Simulation summary

When AlB2-type CrB$_{2}$ in #191 is calculated with HSE06, the magnetic moment is 0.76 μB/atom.
When SrCoF$_{6}$ (strontium cobalt fluoride) in #166 is calculated with PBEsol, the magnetic moment is 0.12 μB/atom.
When Fe$_{3}$PdP (iron palladium phosphide) in #221 is calculated with rVV10, the magnetic moment is 1.47 μB/atom.
When MnSiO$_{3}$ in #148 is calculated with vdW-DF2, the magnetic moment is 0.00 μB/atom.
When intermetallic LaFeCo$_{2}$ in #166 is calculated with HSE06, the magnetic moment is 1.48 μB/atom.
We ran WC on Ti3Mg2 in R-3m and found that its magnetic moment is 0.41 μB/atom.
We ran r²SCAN on intermetallic TiCo$_{2}$Al$_{2}$ in #139 and found that its magnetic moment is 0.83 μB/atom.
When Sr$_{2}$Fe$_{2}$OSe$_{2}$F$_{2}$ in #139 (4 GPa) is calculated with PBEsol+SOC, the magnetic moment is 0.87 μB/atom.
When intermetallic ZrIrCoAl in #216 (+2.4% biaxial strain in (001), no Poisson relaxation) is calculated with HSE06, the magnetic moment is 0.25 μB/atom.
We ran r2SCAN+SOC on Co$_{3}$PtN (cobalt platinum nitride) in #221 (-2% isotropic strain within the (001) plane) and found that its magnetic moment is 1.09 μB/atom.
When ordered Fe$_{3}$Sn$_{0.5}$Ge$_{0.5}$ in #123 (fixed Fe$_{6}$AlGe cell) is calculated with HSE06, the magnetic moment is 2.11 μB/atom.
We ran r²SCAN on D019 MoCo$_{3}$ in #194 and found that its magnetic moment is 0.48 μB/atom.
We ran rSCAN on ZrNbFe2 in P4/mmm (remark: doubtful) and found that its magnetic moment is 0.36 μB/atom.
We ran MVS on NiNb$_{2}$O$_{6}$ (nickel niobium oxide) in #12 and found that its magnetic moment is 0.22 μB/atom.
When Cd$_{2}$MnS$_{3}$ (cadmium manganese sulfide) in #186 is calculated with PBEsol+SOC (remark: not the ground state), the magnetic moment is 0.83 μB/atom.
We ran HSE06 on SrRuPb$_{2}$O$_{6}$ (strontium ruthenium lead oxide) in #148 and found that its magnetic moment is 0.20 μB/atom.
We ran r²SCAN on La3FeNiAu2 in Cm (remark: not the ground state) and found that its magnetic moment is 0.30 μB/atom.
When intermetallic Nb$_{2}$Co$_{3}$Ni$_{3}$ in #21 is calculated with LDA, the magnetic moment is 0.17 μB/atom.
We ran vdW-DF2 on VAu5 in P2/m (+0.75% biaxial strain in the (001) plane) and found that its magnetic moment is 0.00 μB/atom.
As measured, unstrained Ni0.75Mn0.25 (Pm-3m) has a saturation moment per atom of 1.02 μB (atomically ordered). We ran TM on L12 MnNi$_{3}$ in #221 (uniaxial strain ε = +2% along [001]) and found that its magnetic moment is 1.29 μB/atom.
When Co$_{3}$Al$_{2}$Ge (cobalt aluminum germanide) in #65 is calculated with r²SCAN, the magnetic moment is 0.28 μB/atom.
We ran HSE06 on Hf2CrN3 in Immm (+1.5% biaxial strain in the (001) plane, other dimensions held) and found that its magnetic moment is 0.50 μB/atom.
When unstrained Fe3Ge (Fm-3m) is measured, the saturation moment per atom is 1.323 μB (saturation magnetisation). We ran HSE06 on Fe3Ge in Fm-3m (+1.2% uniaxial strain along [111]) and found that its magnetic moment is 2.13 μB/atom.
When intermetallic NiPt$_{3}$ in #47 is calculated with PBEsol+SOC, the magnetic moment is 0.25 μB/atom.
When VFeRhPt in Pmmm (+1% uniaxial strain along [001], other dimensions held) is calculated with PBEsol (remark: doubtful), the magnetic moment is 0.43 μB/atom.
We ran r2SCAN+SOC on Co3Ni in Pm-3m and found that its magnetic moment is 1.56 μB/atom.
When WNi4 in R-3m is calculated with AM05, the magnetic moment is 0.32 μB/atom.
We ran r²SCAN on CsNaMoCl$_{6}$ (cesium sodium molybdenum chloride) in #149 (+2.4% isotropic strain within the (0001) plane) and found that its magnetic moment is 0.22 μB/atom.
When Cr5Pt in Cmmm is calculated with r2SCAN+SOC (remark: doubtful), the magnetic moment is 0.65 μB/atom.
We ran r2SCAN+rVV10 on VWS2Te2 in P3m1 and found that its magnetic moment is 0.17 μB/atom.
When intermetallic Nb$_{5}$Fe in #123 (+1.6% biaxial strain in (001), no Poisson relaxation) is calculated with HSE06, the magnetic moment is 0.07 μB/atom.
We ran MS-B86bl on Ca$_{2}$ZrFeO$_{6}$ (calcium zirconium iron oxide) in #225 and found that its magnetic moment is 0.20 μB/atom.